Task: estimate the PET-OMat-S (machine-learned potential) result for Pb2MgCdSn2Se6 [C2] (-0.5% biaxial strain in the (010) plane).
Answer: volume 26.7 Å³/atom

Task: estimate the vdW-DF result for Li2RbTlTe2 [P4mm] (on the lattice of CsRbLi2Te2).
Answer: computed smallest direct gap 1.786 eV

Task: estimate the PET-OMat-S (machine-learned potential) result for In3CuCo4 [P4/mmm].
Answer: lowest optical phonon at the zone centre (negative if imaginary) 76.02 cm⁻¹

Q: What does r²SCAN give for LaCa3NP2 [Immm]?
A: The lattice constant a is 4.667 Å, the lattice constant b is 4.796 Å, the lattice constant c is 15.01 Å, the density is 3.313 g/cm³ and the mean distance to the nearest neighbour is 2.567 Å.

Experimentally, YAg (Pm-3m) has a volume of 23.70 Å³/atom (diffraction).
Task: estimate the r2SCAN+SOC result for YAg [Cmcm].
Answer: volume 24.6 Å³/atom

Q: What does HSE give for Hf3ZrO8 [Cmmm] (remark: doubtful)?
A: The mean electron effective mass is 0.94 m_e.

Q: What does HSE give for Hg2PdK2Cl8 [C2/m]?
A: The computed band gap is 3.19 eV.

Q: What does HISS give for BaMgPb [P4/nmm]?
A: The computed band gap is 0.00 eV.

Q: What does HSE give for RbCl2 [I4/mmm] (+1.5% biaxial strain in the (110) plane)?
A: The computed band gap is 4.29 eV.

Task: estimate the PBEsol+D3(BJ) result for CuKCs4O2Te [P4/mmm].
Answer: computed band gap 0.72 eV

Q: What does r²SCAN give for Al5PtCo4 [P4/mmm]?
A: The volume is 11.9 Å³/atom.

Task: estimate the SCAN result for SnZnAu2S4 [I-42m].
Answer: volume 22.3 Å³/atom

Q: What does HSE06+BSE give for TiCs2F2Br4 [C2/m]?
A: The binding energy of the lowest direct exciton is 1.703 eV and the energy of the lowest bright exciton is 1.235 eV.

Task: estimate the LDA result for ZnPt5Co4 [P4/mmm].
Answer: lowest optical phonon at the zone centre (negative if imaginary) 45.11 cm⁻¹

Q: What does GGA-PBEsol give for Ca2NCl (calcium nitride chloride) [R-3m] (+4.5% shear strain between [1-100] and [11-20]) (remark: without LO-TO splitting)?
A: The highest zone-center phonon frequency is 438 cm-1.

Task: estimate the r²SCAN result for SrMnSO6 [P312].
Answer: formation energy -1.94 eV/atom

Q: What does r2SCAN+SOC give for Ir2FeMo [P4/mmm]?
A: The density of states within about 0.2 eV of the Fermi level is 0.656 states/eV per atom and the mean Fermi velocity is 4.103 10⁵ m/s.

Q: What does GGA-PBEsol give for KCsS [Pnma] (on the lattice of RbKS)?
A: The shear modulus (Hill average) is 11.10 GPa, the Young's modulus (Hill average) is 29.23 GPa, the Poisson's ratio (Hill average) is 0.317, the longitudinal speed of sound in a polycrystal is 3.398 km/s and the transverse speed of sound in a polycrystal is 1.759 km/s.

Q: What does r²SCAN give for Pt3Fe2Mn2 [Imm2] (remark: doubtful: it relaxed to a cell whose proportions differ from the given one's by over 8%)?
A: The formation energy is -0.21 eV/atom.

Measurements on KAuCl4 (monoclinic, P21/c) find a density of 3.75 g/cm³.
Task: estimate the r²SCAN result for KAuCl4 (potassium gold(III) chloride) [C2/c].
Answer: density 3.756 g/cm³, mean distance to the nearest neighbour 2.470 Å, lattice constant a 12.21 Å, lattice constant b 5.696 Å, lattice constant c 9.807 Å and β of the conventional cell 101.6 °

Task: estimate the HSE result for HfTaCN [P3m1] (remark: doubtful: it includes the strain energy of another functional's geometry).
Answer: formation energy -0.75 eV/atom

Q: What does r²SCAN give for SnZnCu2SeTe3 [Ama2]?
A: The computed band gap is 0.00 eV.

Task: estimate the r²SCAN result for CdBaNaAs [P4/nmm] (on the lattice of NaBaCdSb) (remark: doubtful).
Answer: density of states within about 0.2 eV of the Fermi level 0.562 states/eV per atom

Q: What does r2SCAN+rVV10 give for Ge3S5Se [R3]?
A: The mean electron effective mass is 0.35 m_e.